In the lab, BiSCl (Pnma) shows a band gap of 1.89 eV (experimental value quoted from Springer Materials). Within r2SCAN, demicheleite-(Cl) (BiSCl) [#62] is found to have a calculated widest gap near the Fermi level of 2.158 eV and a calculated gap between filled and empty levels of 2.158 eV. Within LDA, Hg3SeTe2 [P3m1] is found to have a lattice constant a of 4.482 Å and a lattice constant c of 10.96 Å. A neutral beryllium-site vacancy (site 2 of 3) in Be12Pt [#139] (52-atom host supercell, Pt-rich regime) was studied in PW91 (remark: doubtful: it includes the strain energy of another functional's geometry), where its defect formation energy equals 0.09 eV. The (010) surface of ordered Mg0.25Zn0.75O [#8] (8.1 Å thick layer) was studied in SevenNet-l3i5+D3(BJ) (machine-learned potential), where its surface energy equals 1.32 J/m2. Within PBEsol, TaVN2 [P3m1] is found to have a lattice constant a of 3.057 Å, a lattice constant c of 5.716 Å, a density of 9.329 g/cm³, a mean distance to the nearest neighbour of 1.892 Å and a mean distance from Ta to its 4 nearest neighbours of 2.073 Å. Within PBEsol, the (110) surface of MgLiSn [#216] (4.5 Å thick layer) is found to have a calculated band gap of 0.00 eV. Sb substituting for Ge in MgGeP2 [I-42d] (1 in 8) was studied in r2SCAN, where its substitution energy equals 1.63 eV. Within vdW-DF-cx, the (11-20) surface of RhCo [#187] (5.2 Å thick layer) (remark: doubtful: it includes the strain energy of another functional's geometry) is found to have a surface energy of 3.10 J/m2.